Calculated properties

When a neutral As-on-Sb antisite (AsSb) (site 1 of 5) in Al4AsIn2Sb5 (#1) (cell size N_atoms = 24) is calculated with DFT-PBEsol, the calculated maximum gap around the Fermi energy is 0.327 eV and the calculated occupied-unoccupied gap is 0.327 eV.
We ran r2SCAN+D3(BJ)-ATM on substitutional Be on the C site (BeC) in monoclinic Ag2CO3 (substituted fraction x = 1/6) and found that its calculated maximum gap around the Fermi energy is 0.772 eV and its calculated occupied-unoccupied gap is 0.000 eV. Experiment gives undoped Ag2CO3 (monoclinic, P21/m) a band gap of 2.36 eV (powder, UV-vis diffuse reflectance).
We ran PBEsol+D3(BJ) on a neutral O vacancy in Cd2OS (Cmc21) (32-atom cell) and found that its calculated maximum gap around the Fermi energy is 0.994 eV and its calculated occupied-unoccupied gap is 0.994 eV.
When Be8O7P (#8) (dopants close together) is calculated with TPSS, the calculated maximum gap around the Fermi energy is 2.930 eV and the calculated occupied-unoccupied gap is 2.930 eV.